Calculated properties

Q: What does optB86b-vdW give for Hf2Mn3Fe (R-3m)?
A: The density of states within about 0.2 eV of the Fermi level is 0.975 states/eV per atom, the spin polarisation near the Fermi level is 4.68 % and the largest spin moment on one atom is 1.437 μB.

Task: estimate the hybrid DFT (HSE06) result for LaTaO4 (I4_1/amd, #141) (remark: without LO-TO splitting).
Answer: highest zone-center phonon frequency 914 cm⁻¹
Measurements on LaTaO4 (P21/c) find a highest zone-centre phonon of 832 cm⁻¹ (polycrystal, 97.5% dense, infrared reflectivity fit).

Q: What does hybrid DFT (HSE06) give for ScNiC2 (Amm2)?
A: The density of states within about 0.2 eV of the Fermi level is 0.162 states/eV per atom and the mean Fermi velocity is 5.770 10⁵ m/s.

Task: estimate the DFT-LDA result for ordered Ta0.5Nb0.5Au (P4/mmm, #123) (remark: doubtful).
Answer: density of states within about 0.2 eV of the Fermi level 0.784 states/eV per atom and mean Fermi velocity 4.316 10⁵ m/s

Q: What does optB88-vdW give for Ca2Rh3 (Immm, #71)?
A: The density of states within about 0.2 eV of the Fermi level is 0.999 states/eV per atom, the spin polarisation near the Fermi level is -28.19 % and the largest spin moment on one atom is 0.383 μB.

Q: What does r²SCANh give for ScAl5N6 (P3m1, #156) (-1.5% biaxial strain in the (0001) plane)?
A: The theoretical band gap is 4.07 eV.

Q: What does DFT-LDA give for Pd3In (Pm-3m, #221) (+2% uniaxial strain along [001], other dimensions held) (remark: without LO-TO splitting)?
A: The highest zone-center phonon frequency is 204 cm⁻¹.

Q: What does SevenNet-0 (machine-learned potential) give for ordered Zn0.5Cd0.5O (P4/mmm, #123)?
A: The energy of mixing from ZnO and CdO in the Fm-3m structure is 92.02 meV/atom.

Q: What does HISS give for Cs2SeCl4Br2 (I4/mmm, #139)?
A: The mean electron effective mass is 0.59 electron masses.

Q: What does PBEsol+D3 give for Cu2SiS3 (Imm2) (-2.25% biaxial strain in the (010) plane)?
A: The volume is 16.5 Å³ per atom.

Q: What does AM05 give for Ag2Ga2GeO6 (C2/m)?
A: The theoretical smallest direct gap is 1.079 eV.

Q: What does r²SCAN+rVV10 give for Cd2SCl2 (P-3m1, #164)?
A: The volume is 22.7 Å³ per atom.